r2SCAN-L gives In5P2As3 (space group I-4m2) (remark: doubtful: the gap is so narrow that the bands may be inverted) an electron effective mass m* of 0.02 m_0.
PET-MAD-S 1.6 (machine-learned potential) gives Mg3AuZn2 (space group P4/mmm, No. 123) a K0 of 62 GPa.
HISS gives Be4CdTe5 (space group I-4m2, No. 119) a calculated Eg^dir of 2.730 eV, a hole effective mass (harmonic mean over directions) of 0.336 m_0, a polycrystalline shear modulus in the Voigt-Reuss-Hill approximation of 35.44 GPa, a VRH-averaged elastic modulus E of 88.40 GPa, a c11 of 110.4 GPa and a c12 of 20.44 GPa.
GGA-PBEsol predicts that CaSiF6 (space group Fm-3m) has an atomic volume of 15.3 A^3/atom.
LDA predicts that Ti2SSeTe2 (space group P3m1, No. 156) has an atomic volume of 22.1 A^3/atom.
GGA-PBEsol gives Cs2CaZn2Se3S (space group Cm) (on the lattice of Cs2SrZn2Se3S) (remark: without LO-TO splitting) a highest optical phonon frequency at Γ of 241 cm⁻¹.
r2SCAN+D3(BJ) gives TaNbPt2S6Se2 (space group Cm, No. 8) (under biaxial strain of -4.5% in the (001) plane) an atomic volume of 18.3 A^3/atom.
AM05 gives Mo3PtGeSi3 (space group P4mm, No. 99) a N(E) within ~0.2 eV of EF of 0.723 states/eV per atom.
GGA-PBEsol predicts that K3Sc3SeS2Te3 (space group Cm, No. 8) has a K0 of 40 GPa.
HSE03 gives Zn3Pt6CoNi2 (space group C2/m, No. 12) (in the Mg3Pt6CoNi2 lattice) a calculated band-gap energy of 0.00 eV.
r²SCAN predicts that Sr3S2Se (space group P-3m1) has a mass per unit volume of 3.912 g cm⁻³, a mean nearest-neighbour (NN) spacing of 3.051 angstrom, a lattice parameter a of 4.330 angstrom, a lattice constant c of 10.61 angstrom and an average Sr-site bond length (6 nearest neighbors) of 3.063 angstrom.
GGA-PBEsol predicts that A15 Mo3Sn (space group Pm-3n, No. 223) (under biaxial strain of -1% in the (001) plane) (remark: without LO-TO splitting) has a highest optical phonon frequency at Γ of 255 cm⁻¹.
LDA predicts that CuAl6 (space group C2/m, No. 12) has a N(E) within ~0.2 eV of EF of 0.365 states/eV per atom.
rVV10 predicts that antimony telluroiodide (space group P3m1, No. 156) has a calculated band-gap energy of 0.71 eV. Measurements on SbTeI (phase not stated) find an optical gap of 1.25 eV (along c, E parallel to c).
r²SCAN predicts that Rh2Ni2Mg3In (space group Fmmm, No. 69) (under biaxial strain of +1.5% in the (100) plane) has a distance from Rh to its farthest first-shell neighbor of 2.695 angstrom and a (100) out-of-plane strain of -1.399 %.
r²SCAN predicts that Mg5Y (space group Cmmm, No. 65) (+1.2% shear deformation between [001] and [100]) has a mean nearest-neighbour (NN) spacing of 3.140 angstrom, a shortest Mg–neighbor distance in the first coordination shell of 3.015 angstrom and a distance from Mg to its farthest first-shell neighbor of 3.366 angstrom.
rigid-ion Morse (force field) predicts that SrZn2O3 (space group Immm) (-3% biaxial strain in the (001) plane) has a total energy per atom referenced to zero strain of 15.07 meV/atom and a mean in-plane stress σ∥ (positive = tensile) of -7.021 GPa.
LDA gives AlPS2Se2 (space group C2, No. 5) (remark: without LO-TO splitting) a highest optical phonon frequency at Γ of 533 cm⁻¹.
EV93 gives RbLiTeO4 (space group I-4, No. 82) an electron effective mass m* of 0.78 m_0.
r²SCAN gives AgMgInSe3 (space group Cm, No. 8) an electron effective mass m* of 0.13 m_0.
HSE06 predicts that BaIn2Te4 (space group Cccm, No. 66) has a lattice parameter a of 7.214 angstrom, a unit-cell edge length b of 12.22 angstrom, a lattice constant c of 12.33 angstrom, a mass per unit volume of 5.362 g cm⁻³ and a mean nearest-neighbour (NN) spacing of 2.914 angstrom. Experiment gives it a = 7.142, b = 12.034, c = 12.107 Å (single crystal, 298 K, single-crystal X-ray diffraction, on the paper's own axes).
GGA-PBEsol gives ordered ZnSe0.25Te0.75 (space group P3m1, No. 156) an electron effective mass m* of 0.10 m_0.
MACE-MPA-0 (machine-learned potential) predicts that CdGa4Bi4O (space group R3m, No. 160) (remark: without LO-TO splitting) has a highest optical phonon frequency at Γ of 545 cm⁻¹.
PBEsol on HSE06 bands+SOC gives zinc blende magnesium selenide (space group F-43m, No. 216) (remark: doubtful: a label or description may not fit the structure that was computed) a one-third of the trace of the hole mobility tensor at 300 K of 15.35 cm² V⁻¹ s⁻¹, an average hole mobility in the strained plane at 300 K of 15.35 cm² V⁻¹ s⁻¹ and a mobility of holes along the normal to the strained plane at T = 300 K of 15.35 cm² V⁻¹ s⁻¹.